DFT results

Within r2SCAN50, chalcopyrite magnesium silicon nitride (space group #122) is found to have a calculated minimum vertical band gap of 7.876 eV. In the lab, MgSiN2 (Pna21) shows a smallest direct gap of 6.35 eV (film, optical transmittance). Within HSE, Ba3Ga2WO9 (space group P-3m1) is found to have a calculated minimum vertical band gap of 4.067 eV. Within r²SCAN, PbSi$_{7}$C$_{8}$ (space group #216) is found to have a calculated minimum vertical band gap of 1.856 eV. normal spinel Zn2SnO4 (space group Fd-3m) (on the lattice of Zn2PbO4) was studied in WC, where its calculated minimum vertical band gap equals 0.342 eV. 1:2 ordered perovskite barium calcium tantalate (+3% shear deformation between [1-100] and [11-20]) was studied in DSH, where its calculated minimum vertical band gap equals 6.287 eV. La2S3 (space group P-3m1) was studied in HSE, where its calculated minimum vertical band gap equals 3.185 eV. In the lab, La2S3 (γ, Th3P4-defect structure, I-43d) shows an optical gap of 2.8 eV. Within WC, BaCaS$_{2}$ (space group #194) is found to have a calculated minimum vertical band gap of 2.573 eV. SnHfO$_{4}$ (space group #47) (at the lattice parameters of SnGeO$_{4}$) was studied in HSE, where its calculated minimum vertical band gap equals 5.324 eV. Within HISS, LiGaS2 (space group I-42d) (on the lattice of LiInS2) is found to have a calculated minimum vertical band gap of 4.087 eV. Experiment gives unstrained LiGaS2 (orthorhombic Pna21) a band gap of 4.15 eV (single crystal, optical absorption). Within r2SCAN+D3(BJ), CN (space group #58) is found to have a calculated minimum vertical band gap of 5.001 eV. Ba$_{2}$RhVO$_{6}$ (space group #225) was studied in r²SCAN, where its calculated minimum vertical band gap equals 0.553 eV. Within HSE, CsInO2 (space group R-3m) is found to have a calculated minimum vertical band gap of 3.616 eV.